Mo6IrPt in Pm-3, +2.25% shear strain between [110] and [001] by PBE → ⟨dNN⟩ 2.562 Å, shortest center-to-vertex distance in the Ir coordination polyhedron 2.779 Å, maximum first-shell Ir–neighbour separation r_max 2.807 Å
Sr2NbWO6 in P4/m, No. 83, at a pressure of 8 GPa by r2SCAN → cell parameter a 5.591 Å, c-axis lattice parameter 3.974 Å, crystallographic density Dx 7.325 g/cm^3, ⟨dNN⟩ 2.120 Å
Mn3NiN in P4/mmm, No. 123, under uniaxial strain of -0.5% in the [110] direction by PBE → magnetization M 0.93 μ_B/atom
BaPdO2 in P4/mmm, No. 123 by PBE (remark: doubtful) → volume 16.5 Å3/atom
Co3Ni3P2As4 in Cm, No. 8 by PBEsol → cell parameter a 18.35 Å, b-axis length 3.386 Å, c-axis lattice parameter 4.975 Å, crystallographic density Dx 7.676 g/cm^3, ⟨dNN⟩ 2.238 Å, lattice parameter β (conventional cell) 90.14 degrees
Sn2Ge5Pb in P3m1 by MACE-MPA-0 (machine-learned potential) → volume 28.2 Å3/atom
Ba2GdWO6 in I4/mmm by PBE+U → volume 15.8 Å3/atom
ZnSiO3 in R3c, No. 161 by PBEsol → formation enthalpy -2.18 eV per atom [measured: ZnSiO3 (phase not stated): formation enthalpy -294.6 kcal/mol (298 K)]
PtHgIn in P3m1, No. 156, P3m1 configuration, 67% heteroatomic pairs by r2SCAN → formation enthalpy -0.28 eV per atom
Mn3ZnC in Pm-3m, spins ferromagnetic by rSCAN → D(E) averaged from about 0.4 eV below to about 0.4 eV above EF 0.588 states/eV per atom, electron spin polarization in an energy window around EF -0.02 %, maximum spin magnetic moment on a single atom 3.021 μB [measured: Mn3ZnC (Pm-3m): ordered moment 1.3 μB (powder, for Mn, 295 K, neutron diffraction)]
ordered Cd0.5Zn0.5S in P3m1, No. 156, P3m1 configuration, 38% heteroatomic pairs by r2SCAN → crystallographic density Dx 4.484 g/cm^3, ⟨dNN⟩ 2.394 Å, cell parameter a 3.966 Å, c-axis lattice parameter 26.31 Å
shandite Co3Sn2S2, biaxially strained by -3% in the (11-20) plane, cell otherwise fixed by PBEsol → ⟨dNN⟩ 2.250 Å, shortest center-to-vertex distance in the S coordination polyhedron 2.116 Å, maximum first-shell S–neighbour separation r_max 2.123 Å